Calculated properties

At the r²SCAN level, CaCeBi₂O₆ (P1̄) shows an energy above the convex hull of competing phases of 62 meV atom⁻¹. Experiment gives Sc2MgGa2 (P4/mbm) a volume of 20.07 Å³/atom (293 K, diffraction). According to PBE, Sc₂MgGa₂ (P4/mbm) has a mean atomic volume of 20.1 Å³/atom. In experiments on KAu5 (P6/mmm), the volume is 20.75 Å³/atom (diffraction). According to PBE, KAu₅ (P6/mmm) has a mean atomic volume of 22.1 Å³/atom. According to r2SCAN+rVV10, Y2MgSe4 (Fd-3m) has a mean atomic volume of 27.8 Å³/atom. According to r²SCAN, half-Heusler MgPtSn has a density ρ of 8.99 g/cm3, an energy above the convex hull of competing phases of -36 meV atom⁻¹, an E_coh of 4.28 eV atom⁻¹ and a DOS(EF) of 0.41 per eV per atom. According to VASP (mBJ), a doped In₂AsP layer (d = 1 µm, N = 1·10¹⁵ cm⁻³) has a V_(BR) of 38.1 V, a log₁₀ J_tun at breakdown of -6.21 A/cm², a drift velocity of electrons at breakdown of 0.461 10⁷ cm/s and an electric field for a hole ionisation coefficient of 10⁴ cm⁻¹ of 0.359 MV/cm. At the r²SCAN level, Si: silicon with 1 P added and 3 Si removed, in charge state +1, structure 025eb3 shows an energy relative to the initial configuration of -1.66 eV. According to VASP (PBEsol), a crystal of ZnO with sodium doping of 10^15.9 per cm³, thermally annealed at 900 °C following 1100 °C growth at anion share 1 under hydrogen at 10^0 bar (remark: hydrogen from H2 or its compound with the anion, whichever gives it the lower chemical potential) has a position of the Fermi level at 300 K of 0.244 eV, an acceptor ionization energy of 0.234 eV, a log₁₀ of the solubility C_sol in cm⁻³ of 20.66 and a dopant chemical potential relative to saturation of -1.63 eV. At the r2SCAN+rVV10 level, LaSeBr (R3̄m) shows a formation energy per atom of -2.27 eV atom⁻¹. At the r²SCAN level, TiMo₂B₄ (Immm) shows a formation energy per atom of -0.75 eV atom⁻¹. At the r²SCAN level, ScSnSbO₆ (P312) shows a calculated bandgap of 3.72 eV. According to r2SCAN+rVV10, MnOCl (P2₁/m) has a formation energy per atom of -1.82 eV atom⁻¹. According to r²SCAN, the (110) face of Y₂NiRh (Fm3̄m) (no spin) has a surface formation energy of 1.24 J/m^2. At the r²SCAN level, the (102) face of LaPt₂Sn₂ (P4/nmm) shows a surface formation energy of 1.07 J/m^2. According to r²SCAN, AcRh₆GaGe₃ (Amm2) has a magnetic moment of 0.00 Bohr magnetons per atom. According to r2SCAN+rVV10, the (001) face of BaTh₄Co₄ (Pmmn) (no spin) has a surface formation energy of 0.40 J/m^2.